Computed values

When orthorhombic MgScZr2 (space group Pmm2, No. 25) is calculated with TM (remark: doubtful: it includes the strain energy of another functional's geometry), the formation energy is 0.03 eV atom⁻¹.
When tetragonal Pt3Ru (space group P4/mmm, No. 123) is calculated with DFT (LDA) (remark: doubtful: it includes the strain energy of another functional's geometry), the formation energy is -0.01 eV atom⁻¹.
When orthorhombic Mn6MoTi5 (space group Immm, No. 71) is calculated with DFT (PBEsol), the formation energy is -0.29 eV atom⁻¹.
We ran DFT (PBEsol) on tetragonal Au6Cu2Ti3Zr (space group I4mm, No. 107) and found that its formation energy is -0.42 eV atom⁻¹.
We ran DFT (r2SCAN) on tetragonal Pd2PuSi2 (space group I4/mmm, No. 139) (remark: not the ground state) and found that its formation energy is -0.85 eV atom⁻¹.
When monoclinic Cr3Mo2V4 (space group Cm, No. 8) is calculated with DFT (PBEsol), the formation energy is -0.08 eV atom⁻¹.
We ran DFT (PBEsol) on rhombohedral CGaZr2 (space group R3m, No. 160) and found that its formation energy is -0.78 eV atom⁻¹.
We ran TM on monoclinic Pd3Ta (space group P2_1/m, No. 11) (remark: doubtful: it includes the strain energy of another functional's geometry) and found that its formation energy is -0.47 eV atom⁻¹. Experimentally, Pd3Ta (I4/mmm) has a formation enthalpy of -144.4 kJ/mol (direct synthesis calorimetry at 1473 K).
We ran vdW-DF3-opt2 on monoclinic Au7CuPd2Sn6 (space group Pm, No. 6) (remark: doubtful: it includes the strain energy of another functional's geometry) and found that its formation energy is -0.16 eV atom⁻¹.
We ran PBEsol+D3(BJ) on monoclinic AlInTe3 (space group Cc, No. 9) (remark: doubtful: it includes the strain energy of another functional's geometry) and found that its formation energy is -0.23 eV atom⁻¹.
When LaIn3Bi2 (space group C2/c) is calculated with DFT (r2SCAN), the formation energy is -0.37 eV atom⁻¹.
When rhombohedral Ga3MgNi4 (space group R-3m, No. 166) is calculated with r2SCAN+rVV10, the formation energy is -0.36 eV atom⁻¹.
We ran DFT (PBEsol) on hexagonal C2N5Nb2W5 (space group P-6m2, No. 187) and found that its formation energy is -0.65 eV atom⁻¹.
We ran DFT (r2SCAN) on rhombohedral N2Nb3 (space group R-3c, No. 167) and found that its formation energy is -1.14 eV atom⁻¹.
When rhombohedral Ga7Te10 (space group R32, No. 155) is calculated with DFT (LDA) (remark: doubtful: it includes the strain energy of another functional's geometry), the formation energy is -0.26 eV atom⁻¹. In the lab, Ga7Te10 (R32) shows a formation enthalpy of -958 kJ/mol (relying on a tabulated enthalpy of Ga₂Te₃, at 298 K, by the electromotive force method).
When monoclinic AsPtSb (space group P2_1/c, No. 14) is calculated with r2SCAN+SOC (remark: doubtful: it includes the strain energy of another functional's geometry), the formation energy is -0.51 eV atom⁻¹.
When AuBO2 (space group C2/c) is calculated with rev-vdW-DF2, the formation energy is -1.39 eV atom⁻¹.
We ran SevenNet-l3i5 (machine-learned potential) on VTe3 (space group P21/m) (remark: doubtful: it includes the strain energy of another functional's geometry) and found that its formation energy is -0.20 eV atom⁻¹.
When SrMgZn2Ge2 (space group P-3m1) is calculated with r2SCAN+SOC (remark: doubtful: it includes the strain energy of another functional's geometry), the formation energy is -0.38 eV atom⁻¹.
When Tl2MnGeCl6 (space group R-3) is calculated with DFT (r2SCAN) (remark: not the ground state; doubtful: it includes the strain energy of another functional's geometry), the formation energy is -1.21 eV atom⁻¹.
We ran DFT (r2SCAN) on monoclinic Na2S2SbScSe2 (space group P2/m, No. 10) and found that its formation energy is -1.33 eV atom⁻¹.
When rhombohedral CGaTa2 (space group R3m, No. 160) is calculated with rSCAN (remark: doubtful: it includes the strain energy of another functional's geometry), the formation energy is -0.63 eV atom⁻¹.
When HfZr5MnZn5 (space group Imm2) is calculated with DFT (r2SCAN), the formation energy is -0.25 eV atom⁻¹.
We ran hybrid DFT (HSE06) on tetragonal GeK2MgS4 (space group I-42m, No. 121) and found that its formation energy is -1.13 eV atom⁻¹.